Simulation summary

tetragonal TaNbFe2Ni4 (P4/mmm, no. 123), 1/1 superlattice
functional: PET-OMat-S (machine-learned potential)
elastic constant C44: 132.5 GPa
Poisson's ratio (Hill average): 0.268
longitudinal speed of sound in a polycrystal: 5.508 km/s
transverse speed of sound in a polycrystal: 3.103 km/s
elastic Debye temperature: 444.7 K

CsScO2 (R-3m)
functional: SevenNet-0 (machine-learned potential)
elastic constant C44: 34.24 GPa
highest zone-centre vibration of the computed cell: 504.6 cm⁻¹
Poisson's ratio (Hill average): 0.277
longitudinal speed of sound in a polycrystal: 5.673 km/s
transverse speed of sound in a polycrystal: 3.149 km/s
elastic Debye temperature: 409.6 K

hexagonal Fr2ZnCdAs2 (P-6m2, no. 187), 2/2 superlattice
functional: PET-MAD-S 1.6 (machine-learned potential)
elastic constant C44: 9.88 GPa
Poisson's ratio (Hill average): 0.274
longitudinal speed of sound in a polycrystal: 2.883 km/s
transverse speed of sound in a polycrystal: 1.608 km/s
elastic Debye temperature: 164.0 K

Hg3ZnSeSTe2 (P3m1), 1 + 1 superlattice
functional: MACE-MPA-0+D3(BJ) (machine-learned potential)
elastic constant C44: 9.50 GPa
highest zone-centre vibration of the computed cell: 241.1 cm⁻¹
Poisson's ratio (Hill average): 0.378
longitudinal speed of sound in a polycrystal: 2.939 km/s
transverse speed of sound in a polycrystal: 1.300 km/s
elastic Debye temperature: 140.8 K

tetragonal Sc3TiNiPt (P4/mmm, no. 123), 1/1 superlattice
functional: MACE-MPA-0 (machine-learned potential)
elastic constant C44: 48.31 GPa
Poisson's ratio (Hill average): 0.336
longitudinal speed of sound in a polycrystal: 4.667 km/s
transverse speed of sound in a polycrystal: 2.320 km/s
elastic Debye temperature: 295.6 K

tetragonal SrNi2GaSi (P4/nmm, no. 129)
functional: SevenNet-0 (machine-learned potential)
elastic constant C44: 28.68 GPa
highest zone-centre vibration of the computed cell: 285.8 cm⁻¹
Poisson's ratio (Hill average): 0.367
longitudinal speed of sound in a polycrystal: 4.441 km/s
transverse speed of sound in a polycrystal: 2.038 km/s
elastic Debye temperature: 264.8 K

AgGaS2 (P-4m2)
functional: r2SCAN
elastic constant C44: 26.06 GPa
Poisson's ratio (Hill average): 0.355
longitudinal speed of sound in a polycrystal: 4.592 km/s
transverse speed of sound in a polycrystal: 2.179 km/s
elastic Debye temperature: 262.7 K
observed: AgGaS2 (I-42d): Poisson's ratio 0.37, Debye temperature 255 K (single crystal)

trigonal Hg5ZnSeSTe4 (P3m1, no. 156), 1/1 superlattice
functional: SevenNet-0 (machine-learned potential)
elastic constant C44: 7.68 GPa
highest zone-centre vibration of the computed cell: 228.6 cm⁻¹
Poisson's ratio (Hill average): 0.392
longitudinal speed of sound in a polycrystal: 2.570 km/s
transverse speed of sound in a polycrystal: 1.083 km/s
elastic Debye temperature: 113.7 K

tetragonal CdTiGa2 (P4/mmm, no. 123)
functional: MACE-MPA-0 (machine-learned potential)
elastic constant C44: 53.57 GPa
Poisson's ratio (Hill average): 0.281
longitudinal speed of sound in a polycrystal: 4.713 km/s
transverse speed of sound in a polycrystal: 2.602 km/s
elastic Debye temperature: 336.0 K

tetragonal FeCoZnSi (P4/mmm, no. 123), 1/1 superlattice
functional: PET-OMat-S (machine-learned potential)
elastic constant C44: 123.9 GPa
Poisson's ratio (Hill average): 0.274
longitudinal speed of sound in a polycrystal: 6.213 km/s
transverse speed of sound in a polycrystal: 3.469 km/s
elastic Debye temperature: 512.8 K

SrCuGaN (P4/nmm)
functional: PET-MAD-S 1.6 (machine-learned potential)
elastic constant C44: 31.50 GPa
Poisson's ratio (Hill average): 0.318
longitudinal speed of sound in a polycrystal: 4.724 km/s
transverse speed of sound in a polycrystal: 2.440 km/s
elastic Debye temperature: 315.2 K

tetragonal Zr2TaAu (P4/mmm, no. 123)
functional: EAM (force field)
elastic constant C44: 58.40 GPa
highest zone-centre vibration of the computed cell: 156.9 cm⁻¹
Poisson's ratio (Hill average): 0.385
longitudinal speed of sound in a polycrystal: 3.932 km/s
transverse speed of sound in a polycrystal: 1.699 km/s
elastic Debye temperature: 207.3 K

rhombohedral ZnCN2 (R-3m, no. 166)
functional: PET-OMAD-S (machine-learned potential)
elastic constant C44: 7.49 GPa
highest zone-centre vibration of the computed cell: 2056 cm⁻¹
Poisson's ratio (Hill average): 0.389

tetragonal ScTiGa (P4/nmm, no. 129)
functional: PET-OMat-S (machine-learned potential)
elastic constant C44: 39.15 GPa
highest zone-centre vibration of the computed cell: 258.5 cm⁻¹
Poisson's ratio (Hill average): 0.325

tetragonal SrZn2Bi2 (I4/mmm, no. 139)
functional: PET-OMat-S (machine-learned potential)
elastic constant C44: 17.52 GPa
highest zone-centre vibration of the computed cell: 219.7 cm⁻¹
Poisson's ratio (Hill average): 0.377

MgTaAu2 (P4/mmm)
functional: MACE-MPA-0 (machine-learned potential)
elastic constant C44: 80.47 GPa
highest zone-centre vibration of the computed cell: 248.0 cm⁻¹
Poisson's ratio (Hill average): 0.335
longitudinal speed of sound in a polycrystal: 3.601 km/s
transverse speed of sound in a polycrystal: 1.794 km/s
elastic Debye temperature: 230.9 K

Hf2Ru2SiGe (P-6m2), 1 + 1 superlattice
functional: MACE-MPA-0 (machine-learned potential)
elastic constant C44: 48.85 GPa
Poisson's ratio (Hill average): 0.373
longitudinal speed of sound in a polycrystal: 4.509 km/s
transverse speed of sound in a polycrystal: 2.029 km/s
elastic Debye temperature: 268.3 K

Zn4SeTe3 (R3m)
functional: MACE-MPA-0 (machine-learned potential)
elastic constant C44: 18.34 GPa
highest zone-centre vibration of the computed cell: 204.2 cm⁻¹
Poisson's ratio (Hill average): 0.305
longitudinal speed of sound in a polycrystal: 3.759 km/s
transverse speed of sound in a polycrystal: 1.990 km/s
elastic Debye temperature: 217.3 K

rhombohedral CsSbS2 (R3m, no. 160)
functional: PET-OMAD-S (machine-learned potential)
elastic constant C44: 22.31 GPa
highest zone-centre vibration of the computed cell: 248.0 cm⁻¹
Poisson's ratio (Hill average): 0.281
longitudinal speed of sound in a polycrystal: 3.781 km/s
transverse speed of sound in a polycrystal: 2.088 km/s
elastic Debye temperature: 227.5 K

hexagonal FeCoPt2Ni2 (P-6m2, no. 187), 1/1 superlattice
functional: MACE-MPA-0 (machine-learned potential)
elastic constant C44: 54.09 GPa
Poisson's ratio (Hill average): 0.327
longitudinal speed of sound in a polycrystal: 4.854 km/s
transverse speed of sound in a polycrystal: 2.462 km/s
elastic Debye temperature: 349.8 K

rhombohedral InBiSe2 (R-3m, no. 166)
functional: PET-OMAD-S+D3(BJ) (machine-learned potential)
elastic constant C44: 37.43 GPa
Poisson's ratio (Hill average): 0.357
longitudinal speed of sound in a polycrystal: 3.073 km/s
transverse speed of sound in a polycrystal: 1.450 km/s
elastic Debye temperature: 163.9 K

tetragonal MnIrPt2 (P4/mmm, no. 123)
functional: PET-OMat-S (machine-learned potential)
remark: not the ground state
elastic constant C44: 144.9 GPa
Poisson's ratio (Hill average): 0.259
longitudinal speed of sound in a polycrystal: 4.455 km/s
transverse speed of sound in a polycrystal: 2.540 km/s
elastic Debye temperature: 342.7 K

tetragonal Hf3Ru2Ir (P4/mmm, no. 123)
functional: SevenNet-0 (machine-learned potential)
elastic constant C44: 33.06 GPa
Poisson's ratio (Hill average): 0.455
longitudinal speed of sound in a polycrystal: 3.893 km/s
transverse speed of sound in a polycrystal: 1.123 km/s
elastic Debye temperature: 147.2 K

MgAs2 (I4122)
functional: MACE-MPA-0 (machine-learned potential)
elastic constant C44: 14.60 GPa
Poisson's ratio (Hill average): 0.390

NiAs-type AlP
functional: PET-MAD-S 1.6 (machine-learned potential)
elastic constant C44: 27.16 GPa
Poisson's ratio (Hill average): 0.313
longitudinal speed of sound in a polycrystal: 7.249 km/s
transverse speed of sound in a polycrystal: 3.783 km/s
elastic Debye temperature: 499.8 K
observed: AlP (F-43m): Debye temperature 687 K (300 K)

hexagonal CaRu2Ni3 (P6/mmm, no. 191)
functional: SevenNet-0 (machine-learned potential)
elastic constant C44: 52.80 GPa
highest zone-centre vibration of the computed cell: 322.9 cm⁻¹
Poisson's ratio (Hill average): 0.347
longitudinal speed of sound in a polycrystal: 4.955 km/s
transverse speed of sound in a polycrystal: 2.400 km/s
elastic Debye temperature: 326.5 K

tetragonal MnCo3Al4 (P4/mmm, no. 123)
functional: PET-OMat-S (machine-learned potential)
elastic constant C44: 137.8 GPa
highest zone-centre vibration of the computed cell: 390.2 cm⁻¹
Poisson's ratio (Hill average): 0.259
longitudinal speed of sound in a polycrystal: 6.957 km/s
transverse speed of sound in a polycrystal: 3.967 km/s
elastic Debye temperature: 574.3 K

tetragonal Fe4Pt6CoNi (P4/mmm, no. 123), 1/1 superlattice
functional: PET-OMat-S (machine-learned potential)
elastic constant C44: 105.8 GPa
Poisson's ratio (Hill average): 0.287
longitudinal speed of sound in a polycrystal: 4.370 km/s
transverse speed of sound in a polycrystal: 2.389 km/s
elastic Debye temperature: 330.8 K

hexagonal CdSe
functional: PBEsol
elastic constant C44: 12.68 GPa
Poisson's ratio (Hill average): 0.370
longitudinal speed of sound in a polycrystal: 3.576 km/s
transverse speed of sound in a polycrystal: 1.623 km/s
elastic Debye temperature: 178.8 K
observed: C44 13.4 GPa (hexagonal, single crystal, 298 K), Poisson's ratio 0.38 (polycrystal, 295 K, from pulse-echo speeds of sound), longitudinal speed of sound 3.86 km/s (single crystal, 300 K, piezoelectrically active mode), transverse speed of sound 1.622 km/s (polycrystal, 295 K, ultrasonic pulse-echo), Debye temperature 181 K

rhombohedral BaCa2Zn2CdIn (R-3m, no. 166), 2/2 superlattice
functional: PET-MAD-S 1.6 (machine-learned potential)
elastic constant C44: 15.55 GPa
Poisson's ratio (Hill average): 0.276
longitudinal speed of sound in a polycrystal: 3.378 km/s
transverse speed of sound in a polycrystal: 1.880 km/s
elastic Debye temperature: 200.5 K

CoIn2 (I4/mcm)
functional: MACE-MPA-0 (machine-learned potential)
elastic constant C44: 37.32 GPa
highest zone-centre vibration of the computed cell: 193.6 cm⁻¹
Poisson's ratio (Hill average): 0.251
longitudinal speed of sound in a polycrystal: 3.918 km/s
transverse speed of sound in a polycrystal: 2.261 km/s
elastic Debye temperature: 280.3 K

Co4Rh (I4/m)
functional: PET-OMat-S (machine-learned potential)
elastic constant C44: 126.3 GPa
highest zone-centre vibration of the computed cell: 225.8 cm⁻¹
Poisson's ratio (Hill average): 0.255
longitudinal speed of sound in a polycrystal: 5.123 km/s
transverse speed of sound in a polycrystal: 2.937 km/s
elastic Debye temperature: 428.3 K